Simulation summary

| Crystal | Space group | Case | experiment | Theory | Result |
|---|---|---|---|---|---|
| Ni2CuIn | P4/mmm | - | - | PBEsol | D(E) averaged from about 0.2 eV below to about 0.2 eV above E$_{F}$ 0.342 states/eV per atom |
| Li$_{2}$SiSO$_{6}$ | R3, #146 | - | - | mBEEF | average electron effective mass 1.03 mₑ |
| AlTeS | P2$_{1}$/c, #14 | - | - | r2SCAN | atomic volume 23.3 Å3/atom |
| Sc$_{3}$InO$_{6}$ | R3, #146 | - | - | PBEsol | average electron effective mass 0.58 mₑ |
| BiNbO4 | C2/c | - | BiNbO4 (P-1): optical gap = 3.36 eV (at an unstated temperature, by diffuse reflectance, on a polycrystal) | mBJ | theoretical smallest valence-to-conduction band gap at the same k-point 3.355 eV |
| In$_{4}$AlP$_{4}$Sb | Imm2, #44 | under 1 GPa pressure | - | r2SCAN | photon energy at which the absorption coefficient reaches 10 μm⁻¹ 2.350 eV; 589 nm reflectivity 32.28 %; 589 nm refractive index 3.602; 193 nm refractive index 1.277; optical extinction coefficient at a wavelength of 193 nm 2.500 |
| Pt2Si3 | P-3m1 | - | - | PET-OMAD-S (machine-learned potential) | atomic volume 15.8 Å3/atom |
| Y$_{2}$TiCoSi$_{2}$ | P$\bar{4}$m2, #115 | - | - | PBEsol | net magnetic moment μ 0.15 Bohr magnetons per atom |
| Sn$_{3}$Sb$_{4}$ | P$\bar{4}$3m, #215 | under 2 GPa pressure | - | LDA | atomic volume 31.1 Å3/atom |
| NbPt$_{2}$S$_{4}$Se$_{2}$ | C2/m, #12 | under 6 GPa pressure | - | HSE06+D3(BJ) | theoretical energy gap 0.00 eV |
| L10 CoPt | P4/mmm, #123 | under biaxial strain of +1.5% in the (001) plane | - | MACE-MPA-0 (machine-learned potential) | elastic strain energy 5.354 meV per atom; average in-plane stress (σ$_{xx}$ + σ$_{yy}$)/2 (tensile > 0) 4.072 GPa |
| RbLaS2 | R-3m | - | volume = 30.54 Å³/atom (293 K, diffraction) | HSE06 | atomic volume 30.8 Å3/atom |